Simulation summary

According to r2SCAN+D3(BJ), carbon dioxide phase I (under 4 GPa pressure) has an average volume per atom of 11.4 Å³/atom. Experiment gives CO2 (Pa-3) at ambient pressure a volume of 14.82 Å³/atom (150 K, diffraction). According to r2SCAN+rVV10, Ca$_{3}$Tl$_{3}$SeS$_{2}$Cl$_{3}$ (Cm) (uniaxial strain ε = -1% along [100]) has an average volume per atom of 27.9 Å³/atom. According to MS0, In$_{3}$Al$_{3}$As$_{2}$Sb$_{4}$ (P3m1) has an average volume per atom of 30.1 Å³/atom. According to SevenNet-0 (machine-learned potential), Fe3Ni4Ga (P4/mmm) has an E$_{f}$ of -0.12 eV/atom.